Simulation summary

8H-SiC, (112̄0) plane strained biaxially by -2.4%, remaining dimensions unchanged / DD-PBE0 / calculated band gap: 2.45 eV [experimental value: unstrained SiC (8H, P63mc): band gap = 2.86 eV (indirect, exciton gap)]
CdMnSSe (space group Pmm2) / r2SCAN meta-GGA / average electron effective mass: 0.11 m0
La3Si2C2 (space group I4/mmm) / DFT (PBEsol) / volume: 20.7 Å³/atom
BiTl2FeO6 (space group R3) / MACE-MPA-0 (machine-learned potential) (remark: not the ground state) / lowest zone-center optical phonon frequency (negative if imaginary): 67.23 1/cm
Ca₂Fe₂Pb₂C (space group C2/m, monoclinic), -1.5% isotropic strain within the (001) plane / PET-OMAD-S (machine-learned potential) / volume: 19.4 Å³/atom
Ba₄Zn₂N₂AsP (space group Pm, monoclinic) / r2SCAN meta-GGA / direction-averaged hole mass mh (harmonic mean): 0.340 m0
Sn₃SeTe₂ (space group P3̄m1, trigonal) / LDA (VWN) / calculated band gap: 0.00 eV
face-centered cubic Nb / DFT (PBEsol) / volume: 18.1 Å³/atom [experimental value: Nb (Im-3m): volume = 18.07 Å³/atom (diffraction)]
IrCu₁₁ (space group P6̄2m, hexagonal) / PET-OMat-S (machine-learned potential) / volume: 12.1 Å³/atom
Nb₂Co (space group P3̄m1, trigonal), (0001) plane strained biaxially by -3%, remaining dimensions unchanged / DFT (PBEsol) / net spin moment: 0.30 μB/atom
delafossite ScCuO₂ (space group R3̄m, rhombohedral), +4.5% isotropic strain within the (0001) plane / GW (G0W0@r2SCAN) / calculated band gap: 3.37 eV [experimental value: unstrained ScCuO2 (3-layer polytype, R-3m): optical gap = 3.88 eV (powder, UV-vis absorption spectra)]
YAgPb (space group P6₃/mmc, hexagonal) / SevenNet-0 (machine-learned potential) (remark: doubtful: it relaxed to a cell whose proportions differ from the given one's by over 8%) / K0: 67 GPa